Calculated properties

1. trigonal ScInAlN3 [P3m1], (11-20) surface plane, 6.2 Å thick film: GGA-PBEsol ionization potential 4.48 eV
2. diamond-cubic Ge [Fd-3m], (111) surface, 19.7 Å film, hydrogen-capped: r2SCAN meta-GGA ionization potential 4.47 eV
3. Sb2SSeTe, neutral selenium vacancy (V_Se) in a sheet, 35-atom simulation cell: GGA-PBEsol (remark: doubtful) ionization potential 5.17 eV
4. wurtzite-derived zinc silicon nitride, (100) surface plane, 7.9 Å thick film: RPBE ionization potential 5.45 eV
5. rhombohedral tungsten(IV) sulfide, two-dimensional (2D) nanosheet, 2-layer slab: DFT-LDA (remark: doubtful) ionization potential 5.33 eV [lab value: WS2 (R3m): ionisation energy = 5.74 eV (film, 1 layer)]
6. W2SeTe3 [C2/m], sheet, 1 layer: rev-vdW-DF2 (remark: doubtful) ionization potential 5.12 eV
7. orthorhombic silicon(IV) oxide [C222_1], (110) surface plane, 8.8 Å thick film: HSE06@PBE ionization potential 8.34 eV [lab value: SiO2 (amorphous): ionisation energy = 9.4 eV]
8. TiSnS4, (110) thin film, ~8 Å thick, indexed on the ordered crystal's axes, outermost S replaced by Te: HSE06 hybrid DFT ionization potential 6.00 eV
9. Li2PdH4 [I4/mmm], (101) surface, 7.4 Å film: GGA-PBEsol ionization potential 5.69 eV
10. cubic cadmium monoxide [Fm-3m], (110) surface plane, 11.7 Å thick film: HSE06 hybrid DFT ionization potential 5.55 eV
11. chalcopyrite silver gallium disulfide [I-42d], (110) surface plane, 6.1 Å thick film: GGA-PBEsol ionization potential 6.03 eV
12. Sc2AlN3 [Immm], (001) surface, 13.7 Å film: GGA-PBEsol ionization potential 3.38 eV
13. orthorhombic ordered In0.5Ga0.5P [Pmn2_1], (100) surface plane, 6.0 Å thick film: HSEsol ionization potential 6.00 eV
14. rock-salt rubidium bromide, (001) surface plane, 13.6 Å thick film: SCAN ionization potential 6.13 eV
15. GeWTe3, two-dimensional (2D) nanosheet: GGA-PBEsol ionization potential 4.38 eV
16. CsKS [F-43m], (110) surface, 8.2 Å film: GGA-PBEsol ionization potential 3.28 eV
17. Hf6Se10TeS, sheet: GGA-PBEsol ionization potential 5.51 eV
18. GeSe2 [Fdd2], (010) surface, 21.6 Å film: TPSS ionization potential 5.91 eV
19. rhombohedral BiSbS3 [R3m], two-dimensional (2D) nanosheet, 3-layer slab: DFT-LDA (remark: doubtful) ionization potential 5.97 eV
20. Sb2S3 [C2/m], sheet, 2 layers: HSE06@PBE ionization potential 6.26 eV
21. ordered Mg0.8Zn0.2O, (100) thin film, approx. thickness: 9 Å, orientation: {211} (parent cubic basis): GGA-PBEsol ionization potential 4.41 eV
22. Li3Cl2I [I4/mmm], (100) surface, 7.8 Å film: GGA-PBEsol ionization potential 5.19 eV
23. monoclinic YGaAlN3 [P2_1], (100) surface plane, 10.2 Å thick film: HSE06@PBE ionization potential 4.58 eV
24. monoclinic Mg5ZnO6 [C2/m], (100) surface plane, 13.6 Å thick film: PW91 ionization potential 4.19 eV